First-principles data

DFT (PBEsol) gives Ti3Ir3GeSi2 (P-62m) a density of states within about 0.2 eV of the Fermi level of 0.702 states/eV per atom. DFT (PBEsol) gives YRu$_2$Si$_2$ (I4/mmm) (at 12 gigapascals) a lattice constant a of 4.057 Å, a lattice constant c of 9.277 Å, a density of 7.553 g/cm³, a mean distance to the nearest neighbour of 2.472 Å, a shortest distance from Si to its first shell of neighbours of 2.320 Å and a longest distance from Si to its first shell of neighbours of 2.385 Å. In the lab, YRu2Si2 (ThCr2Si2-type body-centered tetragonal, I4/mmm) at ambient pressure shows a = 4.158, c = 9.546 Å (quoted experimental structure). DFT (PBEsol) gives cristobalite-type boron phosphate (+1.6% isotropic strain within the (001) plane) (remark: doubtful) a hole mass (harmonic mean over directions) of 2.703 m_e. DFT (PBE) gives NbZrAlN$_3$ (I4mm) a formation energy of -1.19 eV per atom.